Calculated properties

We ran PET-OMAD-S+D3(BJ) (machine-learned potential) on C6H8N2O2 [P21/c, monoclinic] (-2% equibiaxial strain in (010)) and found that its V/N is 8 Å3/atom. In experiments on unstrained C6H8N2O2 (P21/c), the volume is 9.31 Å³/atom (293 K, diffraction).
We ran rVV10 on C4H12F4O2Se2Sn2 [P-1] (at 1.5 GPa) and found that its direction-averaged hole mass mh (harmonic mean) is 2.139 m₀.
When TiNi2B4 [Immm, orthorhombic] is calculated with GGA-PBEsol, the V/N is 8 Å3/atom.
When InCuFe2S4 [I-42m] is calculated with r²SCAN, the net magnetic moment μ is 0.0 μ_B/atom.
We ran DFT-LDA on KMgSbBr2Cl4 [C2, monoclinic] and found that its calculated Eg^dir is 3.210 eV.
When BaGe2 [I4/mmm, tetragonal] is calculated with r²SCAN, the formation enthalpy is -0.3 eV/atom.
We ran r²SCAN on VBO3 [R-3, rhombohedral] (remark: not the ground state) and found that its net magnetic moment μ is 0.0 μ_B/atom. When VBO3 (R-3c) is measured, the net moment is 0.362 μB/atom (from static magnetisation).
We ran r²SCAN on Ta2Co3Al [Cmmm] and found that its formation enthalpy is -0.2 eV/atom.
We ran HSE on Sb4SSe5 [C2/m] (-1.2% biaxial strain in the (001) plane) and found that its N(E) within ~0.2 eV of EF is 0.058 states/eV per atom.
We ran HSE on LiHf2Cl6 [P-31m] and found that its calculated Eg is 0.0 eV.
When ZnCd4S4Se [P1, triclinic] (-1.5% strain along the [010] axis, no transverse cell relaxation) is calculated with HSE, the average distance from each atom to its closest neighbor is 2.451 Å, the shortest S–neighbor distance in the first coordination shell is 2.344 Å and the longest center-to-vertex distance in the S coordination polyhedron is 2.545 Å.
We ran HSE on Sc3FeO6 [Cmc21, orthorhombic] ((001)-layered antiferromagnetic order) and found that its net magnetic moment μ is 0.0 μ_B/atom.
We ran GGA-PBEsol on Ni5Cu4Bi2Sb [P3m1, trigonal] (same cell size and shape as Ni5Cu4Sn2Sb) and found that its calculated Eg is 0.0 eV.
When YGaI2Cl2 [P-1, triclinic] is calculated with r2SCAN+rVV10, the V/N is 35 Å3/atom.
When ScNb4Fe5 [P4/mmm] is calculated with optB88-vdW+SOC, the calculated Eg is 0.0 eV.
When Sc4Co2NiZn [R-3m, rhombohedral] (+4.5% uniaxial strain parallel to [1-100]) is calculated with WC, the N(E) within ~0.2 eV of EF is 0.729 states/eV per atom.
When Cu3AuMg6 [Amm2, orthorhombic] is calculated with SevenNet-l3i5 (machine-learned potential), the formation enthalpy is -0.2 eV/atom.
When body-centered cubic P is calculated with PBEsol+D3(BJ), the N(E) within ~0.2 eV of EF is 0.462 states/eV per atom and the avg. Fermi velocity vF is 16.16 10⁵ m/s.
We ran GGA-PBEsol on NaZn2AlSe4 [Ama2, orthorhombic] and found that its density ρ is 4.233 g cm⁻³, its average distance from each atom to its closest neighbor is 2.435 Å, its lattice parameter a is 7.984 Å, its unit cell dimension b is 8.151 Å and its unit-cell parameter c is 11.97 Å.
We ran DFT-LDA on BaAgCuBi2 [P4/nmm, tetragonal] and found that its N(E) within ~0.2 eV of EF is 0.395 states/eV per atom.
When Pt3Ag5 [Cmmm, orthorhombic] (strained +2.25% in shear between [100] and [010]) is calculated with TM, the calculated Eg is 0.0 eV.
When Y4AsSb2Se [P2/m] is calculated with r²SCAN, the Debye characteristic temperature from elastic data is 313.8 K.
We ran HSE on TlAgCdS2 [P2/c, monoclinic] (same cell size and shape as KAgCdS2) and found that its calculated Eg^dir is 2.909 eV.
We ran r²SCAN on La4Ti3O12 [R-3] (+0.8% biaxial strain in the (0001) plane) and found that its lattice strain perpendicular to the (0001) planes is -0.617 %.